First-principles data

Measurements on unstrained ZrO2 (P42/nmc) find a volume of 11.13 Å³/atom (diffraction). Calculations on ZrO2 in P42/nmc (+1% uniaxial strain along [110]) with rigid-ion Morse (force field) (remark: doubtful) yield an average volume per atom of 11.1 Å³ per atom.
Calculations on rhombohedral Zr2PtNiSn2 in #160 with MACE-MPA-0 (machine-learned potential) yield an average volume per atom of 20.6 Å³ per atom.